DFT results

We ran r2SCAN+rVV10 on VNiC (P$\bar{6}$2m) and found that its volume is 8.9 Å³/atom. When NbZrTa$_2$Ge$_2$ (I4mm) is calculated with PBEsol, the volume is 17.6 Å³/atom. When ZrNb (Fd$\bar{3}$m) is calculated with PBEsol, the density is 7.875 g/cm³, the mean distance to the nearest neighbour is 2.932 Å, the lattice constant a is 6.772 Å and the mean distance from the Zr site to its 8 nearest neighbours is 2.932 Å. When Ga2AlN2P (Imm2) (+0.8% biaxial strain in the (001) plane) is calculated with r2SCAN, the volume is 13.8 Å³/atom. We ran PET-OMat-S (machine-learned potential) on Si$_2$GeC (Cm) and found that its highest zone-centre vibration of the computed cell is 767.8 cm⁻¹. We ran MACE-MPA-0 (machine-learned potential) on Na$_3$VS$_3$Se (R3m) and found that its elastic constant C44 is 5.97 GPa, its Poisson's ratio (Hill average) is 0.329, its longitudinal speed of sound in a polycrystal is 3.058 km/s, its transverse speed of sound in a polycrystal is 1.543 km/s and its elastic Debye temperature is 149.7 K. When PdNiAuIn (Pmmm) (ε$_{biax}$ = -2% in the (001) plane) is calculated with r2SCAN (remark: doubtful), the mean Fermi velocity is 4.423 10⁵ m/s. We ran PBE0 on NaYRuH$_6$ (F$\bar{4}$3m) (remark: without LO-TO splitting) and found that its highest zone-center phonon is 1892 cm-1. When PtCoO$_2$ delafossite (sheared by +0.75% between the [0001] and [11$\bar{2}$0] axes) is calculated with PBEsol, the resistivity at 300 K is 3.8 μΩ cm. When unstrained PtCoO2 (delafossite 3R, R-3m) is measured, the resistivity is 1.8 μΩ cm (single crystal, in the basal plane, 295 K, electrical transport). When half-Heusler ErPtBi (ε$_{biax}$ = -2% in the (001) plane) is calculated with PBEsol, the magnetic moment is 0.91 μB/atom. When Pb4SnSe2Te3 (R3m) is calculated with r2SCAN (remark: without LO-TO splitting), the highest zone-center phonon is 139 cm-1. When tetragonal AuNNi<sub>2</sub>Zn (P4/mmm) is calculated with r2SCAN+rVV10, the density of states within about 0.2 eV of the Fermi level is 0.518 states/eV per atom. We ran PET-OMat-S (machine-learned potential) on AgAu4Sn (F-43m) and found that its formation energy is 0.00 eV/atom. We ran r2SCAN50 on MgCdSe$_2$ (I$\bar{4}$2d) and found that its calculated smallest direct gap is 4.900 eV. We ran HSE06 on hexagonal HfB$_2$ (+3% axial strain in the [11$\bar{2}$0] direction) and found that its calculated band gap is 0.00 eV. Experiment gives unstrained HfB2 (P6/mmm) a band gap of 0 eV (a metal, no gap). We ran Stillinger-Weber (force field) on CdHg$_6$Te$_7$ (R3m) (remark: without LO-TO splitting) and found that its highest zone-center phonon is 198 cm-1.